First-principles data

Q: What does PET-OMat-S (machine-learned potential) give for CoNi2Ge3 (P4/mmm) (remark: without LO-TO splitting)?
A: The highest optical phonon frequency at Γ is 193 cm⁻¹.

Q: What does LDA give for TlAsF6 (R-3)?
A: The volume is 13.8 Å³ per atom.

Q: What does HSE06 give for monoclinic Ti₂Cd (C2/m, monoclinic)?
A: The volume is 18.2 Å³ per atom.
Measurements on Ti2Cd (I4/mmm) find a volume of 18.36 Å³/atom (diffraction).

Task: estimate the PBEsol result for trigonal TaTiSi₂C₄ (P3m1, trigonal).
Answer: C33 361.8 GPa, C44 42.61 GPa, ν_H 0.327, polycrystalline longitudinal elastic wave velocity v_l 7.248 km s⁻¹, polycrystalline transverse sound velocity 3.678 km s⁻¹ and Debye temperature Θ_D from the average sound velocity 537.5 K